Calculated properties

According to r2SCAN, Ta2N (space group Pnnm, no. 58) (spin polarisation off) has an E_f of -1.0 eV atom⁻¹. In the lab, Ta2N (phase not stated) shows a formation enthalpy of -65 kcal/mol (298 K).

At the r2SCAN+rVV10 level, Ag2TiNbS4 (space group P3) shows an E_f of -1.0 eV atom⁻¹.

According to HSE06, Na2Mg6(CO3)7 (space group P-62c, no. 190) has an average volume per atom of 10 A^3/atom.

According to r2SCAN, KCO3 (space group P2_12_12, no. 18) has an average volume per atom of 14 A^3/atom. In the lab, KCO3 (P21/c) shows a volume of 15.44 Å³/atom (diffraction).

According to r2SCAN+rVV10, Y2PtSe5 (space group P-3, no. 147) has an E_f of -1.5 eV atom⁻¹.

At the r2SCAN level, Fe4Rh2O9 (space group P-3c1, no. 165) shows a maximum local moment m_max of 3.73 μB, a spontaneous magnetization of 0.00 T and an E(lowest non-FM order) − E(FM) of -214 meV per magnetic atom.

According to r2SCAN, ZrNb3Fe8 (space group P-4m2, no. 115) has an average volume per atom of 14 A^3/atom.

At the r2SCAN+rVV10 level, Sn2BiF (space group P1, no. 1) shows a density of 6.78 g/cm³, a formation energy with respect to competing phases of 58 meV per atom and an E_coh of 3.45 eV atom⁻¹.

According to r2SCAN, NiPdCu2 (space group P4/mmm, no. 123) has an E_f of 0.0 eV atom⁻¹.

According to r2SCAN, Rh4Ga2P (space group P4/mmm, no. 123) has a shear elastic modulus of 67 GPa and a Young's modulus E of 182 GPa.

At the r2SCAN level, SrAu2S2 (space group I41/amd) shows a shear elastic modulus of 14 GPa and a Young's modulus E of 37 GPa.

According to r2SCAN, GeTaN3 (space group C2/m, no. 12) has a density of 7.79 g/cm³, a formation energy with respect to competing phases of 80 meV per atom and an E_coh of 5.92 eV atom⁻¹.

According to r2SCAN, MgSc2S4 (space group P2/m, no. 10) has a net magnetization of 0.0 Bohr magnetons per atom.

According to r2SCAN, Cu3IrO5 (space group P2_1/c, no. 14) has an E_f of -0.7 eV atom⁻¹.

According to r2SCAN, orthorhombic Ni2Si (101) (spin polarisation off) has a vacuum work function of 5.0 eV. Experiment gives Ni2Si (Pnma) a work function of 4.9 eV.

At the r2SCAN+U level, SrFe2O5 (space group Pm, no. 6) (remark: the magnetic order is undecided) shows a net magnetization of 0.1 Bohr magnetons per atom.

At the the learned potential PET-OMATPES, at its own relaxed structure and not DFT's level, Cu2Ni2O5 (space group Pna2_1, no. 33) shows a volume V after geometry optimisation with a machine-learned force field of 9.70 A^3/atom, a formation energy from a machine learning potential at its own optimized geometries of -0.894 eV atom⁻¹ and an energy relative to competing phases from a machine-learning potential at its own optimized geometries of 51 meV per atom.

At the r2SCAN+rVV10 level, Zn (space group P6/mmm, no. 191) shows a net magnetization of 0.0 Bohr magnetons per atom.

At the r2SCAN level, BaMn2SbP (space group I4mm, no. 107) shows a shear elastic modulus of 28 GPa and a Young's modulus E of 69 GPa.

According to r2SCAN, Cr2CoP3 (space group Pnma, no. 62) has a net magnetization of 0.0 Bohr magnetons per atom.

At the r2SCAN+U level, CsNiO2 (space group I-42d, no. 122) shows an E_f of -1.2 eV atom⁻¹.

According to r2SCAN, Ca2Ge2O6(O2) (space group P-1, no. 2) has a net magnetization of 0.0 Bohr magnetons per atom.

According to HSE06, Ag2InAlTe4 (space group I-4) has a calculated band gap of 1.5 eV.

At the r2SCAN level, MgTaO (space group P4/nmm, no. 129) shows an average volume per atom of 13 A^3/atom.

At the r2SCAN level, In3O4 (space group P1) shows a density of 6.96 g/cm³, a formation energy with respect to competing phases of 143 meV per atom, an E_coh of 4.27 eV atom⁻¹ and a N(E_F) of 0.05 per eV per atom.

At the r2SCAN+rVV10 level, MoPt3P5 (space group Pca21) shows an E_f of -0.6 eV atom⁻¹.

According to r2SCAN, Sr9La6Al6Re4O35 (space group Immm, no. 71) has a shear elastic modulus of 94 GPa and a Young's modulus E of 238 GPa.

At the r2SCAN+U level, MgGe2O5 (space group P-1, no. 2) (spin polarisation off) shows an E_f of -2.2 eV atom⁻¹.

According to r2SCAN+rVV10, C3HBN (space group P-3m1) has a net magnetization of 0.0 Bohr magnetons per atom.

At the G₀W₀@HSE06 with spin-orbit coupling level, LiBiPo2 (space group R-3m, no. 166) (start: HSE06) shows a G₀W₀ margin of the topological class of 0.24 eV.

According to r2SCAN+rVV10, BaGeO2(SO4) (space group P-1, no. 2) has a net magnetization of 0.0 Bohr magnetons per atom.

According to r2SCAN+U+rVV10, MnInAsO5 (space group P4/nmm, no. 129) has an average volume per atom of 13 A^3/atom.